First-principles data

Calculations on Sn₄S₄Se₃Te [P3m1, trigonal] with DFT (LDA) yield a density of states within about 0.4 eV of the Fermi level of 0.171 states/eV per atom. With DFT-PBEsol, we obtain for TaNbW₂C₂N₂ [Pm, monoclinic] (periodic 2/2 multilayer) a volume of 10 Å³/atom. Calculations on ordered AlSb₀.₅As₀.₅ [P4̄m2, tetragonal] (periodic 2/2 multilayer) with DFT (LDA) yield a bulk modulus of 64 GPa. Calculations on EuCd₂SbAs [P3̄m1, trigonal] (periodic 2/2 multilayer) with MACE-MPA-0 (machine-learned potential) yield a bulk modulus of 45 GPa. Calculations on a sheet of VS₂ (bilayer, 180° twist, S on top of S) with DFT (LDA) (remark: doubtful) yield a binding energy of the two layers of 0.165 J/m². Calculations on a sheet of HfTe₂ with PBE+D3(BJ) yield a work function of 4.7 eV. Calculations on a sheet of InGaSeTe (untwisted bilayer, Se facing a hollow of the other layer) with PBE+D3(BJ) yield a lattice constant a of 4.050 Å, a mean distance to the nearest neighbour of 2.643 Å, a height between the outermost atoms of 13.50 Å and a spacing of the two layers' centres of 8.309 Å. Calculations on CdMgZn₂Se₄ [P4̄2m, tetragonal] with PET-MAD-S 1.6 (machine-learned potential) yield an energy of formation of -1.0 eV/atom. With optB86b-vdW, we obtain for a sheet of HfSTe (bilayer, 180° twist, Te on top of Te) a work function of 4.9 eV. With rev-vdW-DF2, we obtain for a sheet of SnSb2Te4 an ionization energy of 5.1 eV. With optB88-vdW, we obtain for Zn2SeTe [Pmn21] a hole mass (harmonic mean over directions) of 0.186 m_e. As measured, YTaO4 (phase not stated) has a density of 7.5 g/cm³ (Nb-activated phosphor). With DFT-PBE, we obtain for YTaO4 [I-4m2] a density of 6.162 g/cm³, a mean distance to the nearest neighbour of 2.028 Å, a lattice constant a of 4.017 Å, a lattice constant c of 11.15 Å and a mean distance from Ta to its 6 nearest neighbours of 2.013 Å. With HSE06@PBE, we obtain for a sheet of Ga2SeS (two layers, turned 180°, S over Ga) a calculated band gap of 2.5 eV. With DFT-PBE, we obtain for Hf3Ta3Ti2 [Pmmm] (1 + 1 superlattice) a net moment of 0.2 μB/atom. Calculations on a sheet of WTe₂ (2L, θ = 180°, Te-over-hollow registry) with rev-vdW-DF2 yield an ionization energy of 4.9 eV. Experiment gives MoNi3 (Pmmn) a volume of 11.90 Å³/atom (diffraction). Calculations on MoNi3 [Pmmn] with MACE-MPA-0 (machine-learned potential) yield a volume of 12 Å³/atom. Calculations on Co₂Ni₂CuPd [P3m1, trigonal] (periodic 1/1 multilayer) with RPBE yield a net moment of 0.8 μB/atom. Calculations on AgAlSeS [I2₁2₁2₁, orthorhombic] (periodic 1/1 multilayer) with PET-OMAD-S (machine-learned potential) yield an energy of formation of -0.7 eV/atom. With PET-MAD-S 1.6 (machine-learned potential), we obtain for ZnSiN₂ [P3m1, trigonal] a volume of 10 Å³/atom. With TPSS, we obtain for IrCoSi₂ [Pmc2₁, orthorhombic] a density of states within about 0.4 eV of the Fermi level of 0.402 states/eV per atom. Calculations on ordered Mg₀.₅Zn₀.₅O [P3m1, trigonal] (periodic 4/4 multilayer) with DFT-PBE yield a mean electron mass of 0.29 m_e. Calculations on Li₂InSb [P4/mmm, tetragonal] with DFT-PBEsol yield an energy of formation of -0.4 eV/atom. With RPBE+D3, we obtain for Al2Ga2P2AsSb [C2] (1 + 1 superlattice) a hole mass (harmonic mean over directions) of 0.247 m_e. With MACE-MPA-0 (machine-learned potential), we obtain for ordered In₀.₅Ga₀.₅P [Pmc2₁, orthorhombic] (periodic 1/1 multilayer) a volume of 24 Å³/atom.